DFT results

Crystal, Space group, System, Functional, Remark, Result, observed
rhombohedral BiCsF4, R-3m, at 3 GPa, r2SCAN meta-GGA, -, lattice constant a 4.128 Å; lattice constant c 22.92 Å; density 6.156 g/cm³; mean distance to the nearest neighbour 2.400 Å; shortest distance from Cs to its first shell of neighbours 2.869 Å; longest distance from Cs to its first shell of neighbours 2.869 Å, -
tetragonal SnRuSr2O6, I4/m, at 2.5 GPa, DFT (PBE), -, density of states within about 0.2 eV of the Fermi level 0.499 states/eV per atom; spin polarisation near the Fermi level -99.91 %; largest spin moment on one atom 1.399 μB, -
ZrSiC2, P3m1, -, DFT (PBEsol), doubtful: the cell is unstable against strain in DFT, elastic constant C11 278.6 GPa; elastic constant C12 101.7 GPa; elastic constant C13 105.1 GPa; elastic constant C33 332.3 GPa; elastic constant C44 -28.70 GPa, -
rhombohedral LuLiO2, R-3m, -, DFT (PBEsol), without LO-TO splitting, highest zone-center phonon 510 cm-1, -
SiO2, P6222, +1% uniaxial strain along [1-100], DFT (PBE), -, volume 14.1 Å³/atom, unstrained SiO2 (P6222): volume = 13.23 Å³/atom (diffraction)
monoclinic Ni2Co3Si10, C2/m, -2% uniaxial strain along [100], PET-OMat-S (machine-learned potential), -, volume 12.8 Å³/atom, -
hcp Ni, -, -, DFT (PBEsol), -, density of states within about 0.2 eV of the Fermi level 1.967 states/eV per atom; spin polarisation near the Fermi level -82.60 %; largest spin moment on one atom 0.665 μB; energy relative to the fcc structure 29.62 meV/atom, "Ni (Fm-3m): ordered moment = 0.6 μB (for Ni, reduced to saturation at 0 K)"
orthorhombic AlInAsP, Pmm2, -, DFT (PBEsol), -, density 4.280 g/cm³; mean distance to the nearest neighbour 2.451 Å; lattice constant a 4.066 Å; lattice constant b 4.093 Å; lattice constant c 5.773 Å; mean distance from the Al site to its 4 nearest neighbours 2.430 Å, -
tetragonal TaGaBa2O6, P4/mmm, "+2.4% biaxial strain in the (100) plane, other dimensions held", MACE-MPA-0 (machine-learned potential), without LO-TO splitting, highest zone-center phonon 644 cm-1, -
monoclinic ordered Ga0.75Al0.25N, Pm, "-3% biaxial strain in the (001) plane, other dimensions held", revTPSS, -, electron effective mass 0.21 m_e, -
zinc-blende CdTe, F-43m, on the lattice of HgTe, r2SCAN meta-GGA, -, electron effective mass 0.09 m_e, "unstrained CdTe (cubic, F-43m): electron mass = 0.096 m_e"
Ge4Sn, I-4m2, -, DFT (PBEsol), without LO-TO splitting, highest zone-center phonon 262 cm-1, -
wurtzite AlSb, P63mc, +4.5% shear strain between [11-20] and [0001], DFT (PBE), doubtful, static dielectric constant 13.2, "unstrained AlSb (zincblende, F-43m): static permittivity = 11"
rhombohedral Pb7S4Se3, R3m, -, PET-OMat-S (machine-learned potential), -, lowest optical phonon at the zone centre (negative if imaginary) 19.89 cm⁻¹, -
TaSe2, P63/mmc, at 1 GPa, DFT-LDA, -, density of states within about 0.2 eV of the Fermi level 0.820 states/eV per atom, -
monoclinic Cu3Ni2, C2/m, -, r2SCAN meta-GGA, -, volume 11.0 Å³/atom, -